Simulation summary

Within r2SCAN+U, orthorhombic FeMnO8P2 (Pmc21) is found to have a max. atomic moment of 3.98 μ_B, a μ_0M_s of 0.00 T and an energy by which FM order is favored over the best competing order of -32 meV per magnetic atom.
Within r2SCAN+U, triclinic Fe5Li9O14 (P-1) is found to have a max. atomic moment of 3.80 μ_B, a μ_0M_s of 0.00 T and an energy by which FM order is favored over the best competing order of -32 meV per magnetic atom.
orthorhombic LiMnO2 (Pnma) was studied in r2SCAN+U+rVV10, where its max. atomic moment equals 3.29 μ_B, its μ_0M_s equals 0.00 T and its energy by which FM order is favored over the best competing order equals -48.5 meV per magnetic atom. In the lab, LiMnO2 (Pmmn) shows an ordered moment of 3.69 μB (for Mn, at 11 K, by neutron diffraction, on a powder).
perovskite F3NaNi was studied in r2SCAN+U, where its max. atomic moment equals 1.74 μ_B, its μ_0M_s equals 0.00 T and its energy by which FM order is favored over the best competing order equals -40 meV per magnetic atom. When it is measured, the ordered moment is 2.2 μB (perovskite, for Ni, neutron diffraction). When F3NaNi (phase not stated) is measured, the saturation moment per atom is 0.0118 μB (in a saturating field, 77 K, weak ferromagnetic moment of canted antiferromagnet).
tetragonal As2BaMnRu (P4/mmm) was studied in r²SCAN, where its max. atomic moment equals 3.93 μ_B, its μ_0M_s equals 0.00 T, its absolute DOS spin polarization at E_F equals 0.0 % and its energy by which FM order is favored over the best competing order equals -434 meV per magnetic atom.
Within r2SCAN+U+rVV10, trigonal Br2Mn (P-3m1) is found to have a max. atomic moment of 4.55 μ_B, a μ_0M_s of 0.37 T and an energy by which FM order is favored over the best competing order of -22 meV per magnetic atom. Experiment gives Br2Mn (CdI2 type, P-3m1) an ordered moment of 5 μB (for Mn).
CuV3Se5 (P1) was studied in r2SCAN+rVV10, where its max. atomic moment equals 1.88 μ_B, its μ_0M_s equals 0.33 T, its absolute DOS spin polarization at E_F equals 100 % and its energy by which FM order is favored over the best competing order equals 46.6 meV per magnetic atom.
Mo2MnB4 (Immm) was studied in r²SCAN, where its max. atomic moment equals 3.22 μ_B, its μ_0M_s equals 0.00 T, its absolute DOS spin polarization at E_F equals 0.0 % and its energy by which FM order is favored over the best competing order equals -99 meV per magnetic atom.
tetragonal CoMn2Ni (P4/mmm) was studied in GGA-PBE, where its max. atomic moment equals 3.22 μ_B, its μ_0M_s equals 2.13 T, its absolute DOS spin polarization at E_F equals 52 % and its energy by which FM order is favored over the best competing order equals 81 meV per magnetic atom.
Within r2SCAN+U, tetragonal BiCrCs2F6 (I4/mmm) is found to have a max. atomic moment of 2.44 μ_B and a μ_0M_s of 0.00 T.
SrCaMnSb2 (Pna21) was studied in r²SCAN, where its max. atomic moment equals 4.15 μ_B, its μ_0M_s equals 0.00 T and its energy by which FM order is favored over the best competing order equals -95.2 meV per magnetic atom.
monoclinic CuLa4O7 (C2/m) was studied in r²SCAN, where its max. atomic moment equals 0.45 μ_B, its μ_0M_s equals 0.00 T and its energy by which FM order is favored over the best competing order equals -64 meV per magnetic atom.
monoclinic Ca2FeHg2O5 (C2/m) was studied in r2SCAN+U, where its max. atomic moment equals 3.70 μ_B, its μ_0M_s equals 0.00 T and its energy by which FM order is favored over the best competing order equals -102 meV per magnetic atom.
tetragonal Fe3NNa (P4mm) was studied in r²SCAN, where its max. atomic moment equals 2.68 μ_B, its μ_0M_s equals 0.00 T, its absolute DOS spin polarization at E_F equals 0.0 % and its energy by which FM order is favored over the best competing order equals -15 meV per magnetic atom.
Within r2SCAN+U, monoclinic CuF7KV (C2/c) is found to have a max. atomic moment of 0.77 μ_B, a μ_0M_s of 0.00 T and an energy by which FM order is favored over the best competing order of -21.3 meV per magnetic atom.
Within r²SCAN, tetragonal LiN2Ti (I-42d) is found to have a max. atomic moment of 0.41 μ_B, a μ_0M_s of 0.23 T, an absolute DOS spin polarization at E_F of 100 % and an energy by which FM order is favored over the best competing order of 24 meV per magnetic atom.
monoclinic Cl4FeTl (P21/m) was studied in r2SCAN+U+rVV10, where its max. atomic moment equals 3.89 μ_B, its μ_0M_s equals 0.00 T and its energy by which FM order is favored over the best competing order equals -1.6 meV per magnetic atom.
Within GGA-PBE, GdNiO3 (Pnma) is found to have a max. atomic moment of 6.80 μ_B, a μ_0M_s of 1.69 T, an absolute DOS spin polarization at E_F of 33 % and an energy by which FM order is favored over the best competing order of 0.0 meV per magnetic atom. In the lab, GdNiO3 (Pnma) shows a saturation moment per atom of 1.5 μB (powder, in a saturating field, 2 K, magnetization to 14 T).
hexagonal As2Cu3Mn3Sb (P-62m) was studied in r²SCAN (remark: the magnetic order is undecided), where its max. atomic moment equals 4.24 μ_B, its μ_0M_s equals 0.39 T, its absolute DOS spin polarization at E_F equals 26 % and its energy by which FM order is favored over the best competing order equals -186.4 meV per magnetic atom.
Within r2SCAN+U, rhombohedral Cs2Ge2O13U3 (R-3m) (remark: the magnetic order is undecided) is found to have a max. atomic moment of 0.89 μ_B, a μ_0M_s of 0.06 T and an energy by which FM order is favored over the best competing order of 0.0 meV per magnetic atom.
Within r²SCAN, cubic Mn2Te4Zn (Fd-3m) is found to have a max. atomic moment of 4.13 μ_B, a μ_0M_s of 0.49 T, an absolute DOS spin polarization at E_F of 99 % and an energy by which FM order is favored over the best competing order of 68 meV per magnetic atom.
monoclinic FeSi (P21/c) was studied in r²SCAN, where its max. atomic moment equals 1.49 μ_B, its μ_0M_s equals 0.00 T, its absolute DOS spin polarization at E_F equals 0.0 % and its energy by which FM order is favored over the best competing order equals -26 meV per magnetic atom. In experiments on FeSi (phase not stated), the saturation moment per atom is 0.1 μB (5 K, disordered alloy, per Fe atom, magnetisation measurements).
VZn3 (P4/mmm) was studied in r²SCAN, where its max. atomic moment equals 1.69 μ_B, its μ_0M_s equals 0.00 T, its absolute DOS spin polarization at E_F equals 0.0 % and its energy by which FM order is favored over the best competing order equals -73 meV per magnetic atom.
rhombohedral Mn4O7 (R-3) was studied in r2SCAN+U, where its max. atomic moment equals 4.01 μ_B, its μ_0M_s equals 0.00 T and its energy by which FM order is favored over the best competing order equals -11 meV per magnetic atom.
Within r²SCAN, hexagonal Bi3Mn4SrTe2 (P-6m2) (remark: the magnetic order is undecided) is found to have a max. atomic moment of 4.38 μ_B, a μ_0M_s of 0.73 T, an absolute DOS spin polarization at E_F of 38 % and an energy by which FM order is favored over the best competing order of 0.0 meV per magnetic atom.
Within PBE+U, Mn2F5 (C2/c) is found to have a max. atomic moment of 4.10 μ_B, a μ_0M_s of 0.80 T and an energy by which FM order is favored over the best competing order of 10 meV per magnetic atom.
Within r2SCAN+rVV10, orthorhombic Rb3Te4W (Cmcm) is found to have a max. atomic moment of 0.68 μ_B, a μ_0M_s of 0.03 T, an absolute DOS spin polarization at E_F of 100 % and an energy by which FM order is favored over the best competing order of 4 meV per magnetic atom.
orthorhombic BaNiO5Yb2 (Immm) was studied in HSE, where its max. atomic moment equals 1.62 μ_B, its μ_0M_s equals 0.00 T and its energy by which FM order is favored over the best competing order equals -150 meV per magnetic atom.
Within r²SCAN, cubic BaGdNbO6Sr (F-43m) (remark: the magnetic order is undecided) is found to have a max. atomic moment of 6.82 μ_B, a μ_0M_s of 0.54 T and an energy by which FM order is favored over the best competing order of 0.0 meV per magnetic atom.
Cs3Ni2O4 (Cmcm) was studied in r2SCAN+rVV10 (remark: the magnetic order is undecided), where its max. atomic moment equals 0.35 μ_B, its μ_0M_s equals 0.07 T, its absolute DOS spin polarization at E_F equals 100 % and its energy by which FM order is favored over the best competing order equals 0.0 meV per magnetic atom.
orthorhombic Ba4Fe3O7 (Imm2) was studied in r2SCAN+U, where its max. atomic moment equals 3.37 μ_B, its μ_0M_s equals 0.00 T and its energy by which FM order is favored over the best competing order equals -43 meV per magnetic atom.
Within r²SCAN, tetragonal CsLaMn4N4 (P4/mmm) is found to have a max. atomic moment of 3.08 μ_B, a μ_0M_s of 0.00 T, an absolute DOS spin polarization at E_F of 0.0 % and an energy by which FM order is favored over the best competing order of -488 meV per magnetic atom.